First-principles data

HSE06@PBE run on beta-Li2SO4 (space group P21/c), (100) surface, 8.1 Å film finished: computed smallest direct gap = 7.541 eV
HSE06 run on InGaSSe, two-dimensional (2D) nanosheet finished: computed widest gap near the Fermi level = 2.445 eV, computed gap between filled and empty levels = 2.445 eV
PBEsol run on YSc3B8 (space group P6/mmm) finished: volume = 10.4 Å³ per atom
LDA run on MoP (space group P-6m2, no. 187), (11-20) surface plane, 6.4 Å film finished: mean distance to the nearest neighbour = 2.377 Å, distance between the film's outermost nuclei = 5.005 Å, shortest distance between two atoms = 2.346 Å
PBE run on Ge3N4 (space group I-43d, no. 220), indium replacing germanium, 1 in 12 finished: lattice constant a = 6.951 Å, mean distance from the doped site to its 4 nearest neighbours = 2.100 Å, change in volume per atom = 3.416 %
PBE run on β-Si3N4, antimony replacing silicon, 1 in 12 finished: substitution energy = 6.88 eV
PBEsol run on TaNbN2 (space group Imm2, no. 44), (100) surface plane, 7.3 Å film finished: mean distance to the nearest neighbour = 2.128 Å, distance between the film's outermost nuclei = 5.720 Å, shortest distance between two atoms = 2.033 Å
HSE06 run on GaAlNP (space group P3m1), (11-20) surface, 7.0 Å film finished: computed smallest direct gap = 2.028 eV
PBEsol run on Heusler Co2MnSi finished: lattice constant a = 5.560 Å, density = 7.762 g/cm³, mean distance to the nearest neighbour = 2.408 Å, shortest distance between two atoms = 2.408 Å [measured: a = 5.66 Å (polycrystal, 295 K, X-ray diffraction)]
MACE-MPA-0 (machine-learned potential) run on W2CoB2 (space group Immm, no. 71) finished: volume = 10.4 Å³ per atom [measured: volume 10.26 Å³/atom (diffraction)]
PBE run on Al4SbAs3 (space group P-43m, no. 215), neutral aluminum antisite on the arsenic site, 32-atom cell, from the pure elements finished: formation energy = 3.14 eV
PBEsol run on Pb5S3SeTe (space group R3m, no. 160), (11-20) surface plane, 8.6 Å film finished: electron affinity = 3.55 eV
LDA run on Re2B (space group I4/mcm, no. 140), (101) surface plane, 3.5 Å film finished: mean distance to the nearest neighbour = 2.248 Å, distance between the film's outermost nuclei = 2.000 Å, shortest distance between two atoms = 2.219 Å
r2SCAN+rVV10 run on W2S3Se (space group Pm, no. 6), two-dimensional (2D) nanosheet, 1 layer (remark: doubtful: it includes the strain energy of another functional's geometry) finished: formation energy = -0.81 eV per atom
PBE run on Ga6PAs5 (space group Cm), (010) surface, 6.1 Å film finished: mean distance to the nearest neighbour = 2.442 Å, distance between the film's outermost nuclei = 4.518 Å, shortest distance between two atoms = 2.409 Å
HSE06 run on LiSbTe2 (space group R-3m, no. 166), (11-20) surface plane, 4.3 Å film finished: computed smallest direct gap = 1.928 eV
LDA run on Zr3Ti4PdSi8 (space group Pm) finished: density of states within about 0.4 eV of the Fermi level = 0.543 states/eV per atom
PBE+D3(BJ) run on Cd2GeSiO6 (space group R3, no. 146) (remark: doubtful: it includes the strain energy of another functional's geometry) finished: formation energy = -1.77 eV per atom
WC run on Zr4WC5 (space group R-3m, no. 166), neutral hydrogen interstitial, 30-atom cell, from the pure elements (remark: doubtful: it includes the strain energy of another functional's geometry) finished: formation energy = 0.49 eV
LDA run on HfPtSe2Te2 (space group Pm), sheet, 2 layers finished: density of states within about 0.2 eV of the Fermi level = 0.256 states/eV per atom
PBE+D3(BJ) run on CuAl3 (space group P-3m1, no. 164), (10-10) surface plane, 4.8 Å film finished: computed band gap = 0.00 eV
LDA run on SnSSe (space group P3m1, no. 156), two-dimensional (2D) nanosheet, 3 layers (remark: doubtful) finished: electron affinity = 5.76 eV
PBE run on pyrite-type CdS2, (001) surface plane, 6.3 Å film finished: ionization potential = 5.08 eV
LDA run on CsRbAgSbCl6 (space group F-43m) finished: formation energy = -1.46 eV per atom
PBE run on In2BP2As (space group I-4m2, no. 119), (100) surface plane, 3.8 Å film finished: electron affinity = 4.02 eV
PBE run on Na3Cl2Br (space group P-6m2, no. 187), (11-20) surface plane, 8.0 Å film finished: computed smallest direct gap = 4.250 eV
WC run on Li8SeS3 (space group Pm-3m, no. 221) finished: volume = 16.2 Å³ per atom
PBE+D3(BJ) run on Re2S3Se (space group P3m1, no. 156) finished: volume = 17.3 Å³ per atom
WC run on Ti2NbN3 (space group Pmmm, no. 47), carbon replacing nitrogen (site 3 of 4), 8.33% C finished: density of states within about 0.4 eV of the Fermi level = 0.433 states/eV per atom
LDA run on Co2GaAl (space group P4/mmm, no. 123), (110) surface plane, 10.1 Å film (remark: doubtful: it includes the strain energy of another functional's geometry) finished: surface energy = 2.24 J/m²
r2SCAN run on rhombohedral GaF3, mercury replacing gallium, 1 in 8 finished: lattice constant a = 4.950 Å, lattice constant c = 13.42 Å, mean distance from the doped site to its 6 nearest neighbours = 2.146 Å, change in volume per atom = 3.014 %
PBE run on PdTeSe (space group C2/m, no. 12) finished: lattice constant a = 12.00 Å, lattice constant b = 3.953 Å, lattice constant c = 6.863 Å, density = 7.606 g/cm³, mean distance to the nearest neighbour = 2.609 Å, β of the conventional cell = 122.9 °